DFT results

Formula  Symmetry  System  Method  Remark  Result  expt.
ZnCN2 (zinc carbodiimide)  I-42d  -  DFT (r2SCAN)  without LO-TO splitting  highest optical phonon frequency at Γ 2109 cm-1  -
TiTaZrAl5  P4/mmm  -  hybrid DFT (HSE06)  -  cell volume per atom 17 A^3/atom  -
Rb2H2Te  C2/c  -  PET-OMat-S (machine-learned potential)  without LO-TO splitting  highest optical phonon frequency at Γ 4176 cm-1  -
Si7C  Pm  at the lattice parameters of Ge7C  DFT-PBEsol  -  lowest optical phonon frequency at Γ (imaginary shown as negative) 113.8 cm-1  -
quaternary Heusler MnCoNiSn  -  (001) biaxial strain, ε∥ = +1%, ε⊥ = 0  hybrid DFT (HSE06)  -  net magnetic moment μ 1.5 μB per atom  unstrained MnCoNiSn (F-43m): saturation moment per atom = 1.2 μB (5 K, magnetisation isotherm to 50 kOe)
Na2Li2PtO4  C2/m  -  DFT (r2SCAN)  without LO-TO splitting  highest optical phonon frequency at Γ 601 cm-1  -
TaIrSi  F-43m  -  WC  -  E_form -0.7 eV atom⁻¹  -
GaAl2BN4  I-4  -  PET-MAD-S 1.6 (machine-learned potential)  -  incompressibility 225 GPa  -
In2S2Te  I41md  -  DFT (LDA)  -  theoretical band-gap energy 1.3 eV  -
PbCd4Se5  Imm2  -  DFT-PBEsol  -  electron band mass 0.60 m0  -
K2PdO3  C2/m  -  r2SCAN+rVV10  -  cell volume per atom 14 A^3/atom  -
ZrTiAg  I4mm  +1% [100] uniaxial strain  EAM (force field)  without LO-TO splitting  highest optical phonon frequency at Γ 222 cm-1  -
AuAl3P4  P3m1  -  SG4  -  cell volume per atom 20 A^3/atom  -
Hf3Al4B2  R32  -  DFT-PBEsol  -  polycrystalline transverse sound velocity 3.057 km/s; θD from the mean sound velocity 410.9 K  -
Cu3Sn  Pm-3m  -  TPSS  -  mean density of states in a window of roughly ±0.2 eV centred on EF 0.280 states/eV per atom; average electron speed at the Fermi level 11.02 10⁵ m/s  -
ZrNbV4  F-43m  -  OFR2  -  cell volume per atom 15 A^3/atom  -
Sr2P  I41/amd  -  optB88-vdW  -  mean density of states in a window of roughly ±0.2 eV centred on EF 0.810 states/eV per atom  -
TaVWRu  P4mm  -1.5% uniaxial strain along [110]  rev-vdW-DF2  -  cell volume per atom 15 A^3/atom  -
Rb2PbI4  C2/m  -  DFT-PBEsol  -  cell volume per atom 44 A^3/atom  -
MgCd2Sn  P4/mmm  -  rSCAN  doubtful  average electron speed at the Fermi level 12.40 10⁵ m/s  -
2H-SnS2  P-3m1  +1.5% shear strain between [0001] and [11-20]  PET-OMAD-S+D3(BJ) (machine-learned potential)  doubtful: it relaxed to a cell whose proportions differ from the given one's by over 8%  lowest optical phonon frequency at Γ (imaginary shown as negative) 208.9 cm-1  -
NaLu2NbO6  R3  -  hybrid DFT (HSE06)  without LO-TO splitting  highest optical phonon frequency at Γ 718 cm-1  -
Ti2GaN  R-3m  -  DFT-PBEsol  -  elastic stiffness constant C13 100.5 GPa; elastic stiffness constant C33 297.8 GPa; elastic stiffness constant C44 99.74 GPa; polarization-averaged intraband plasma energy 3.613 eV; Drude plasma frequency for light polarized in the basal plane 3.573 eV; ωp ∥ c 3.692 eV  -
In3Al2NAs4  R3m  -  DFT-PBEsol  -  elastic stiffness constant C33 133.2 GPa; elastic stiffness constant C44 26.82 GPa; VRH Poisson's ratio 0.317; theoretical Vickers hardness (Hv, empirical model) 4.316 GPa; speed of sound (longitudinal, polycrystalline) 4.586 km/s; polycrystalline transverse sound velocity 2.372 km/s  -
YZrAs2  C2/m  -  hybrid DFT (HSE06)  -  mean density of states in a window of roughly ±0.4 eV centred on EF 0.348 states/eV per atom  -
Ga4P3N  R3m  -  HISS+SOC  -  theoretical direct band gap 0.502 eV  -
Ba2H3Br  P-3m1  -  r2SCAN+D3(BJ)  -  cell volume per atom 21 A^3/atom  volume = 21.56 Å³/atom (diffraction)
Pd2Cd3  P-3m1  -  DFT-PBEsol  -  cell volume per atom 19 A^3/atom  -
In2AlGaN3Sb  Cm  -  DFT-PBEsol  -  GH 25.22 GPa; Young's modulus E in the Hill approximation 63.80 GPa; VRH Poisson's ratio 0.265; speed of sound (longitudinal, polycrystalline) 3.732 km/s; polycrystalline transverse sound velocity 2.112 km/s; θD from the mean sound velocity 266.9 K  -
InAlS3  R3m  -  PET-OMat-S+D3(BJ) (machine-learned potential)  -  E_form -0.9 eV atom⁻¹  -
CuCdSn2Sb4  I-4  -  PET-OMat-S (machine-learned potential)  -  incompressibility 41 GPa  -
CaNi2Ge2  I4/mmm  -  DFT (r2SCAN)  -  E_form -0.6 eV atom⁻¹  -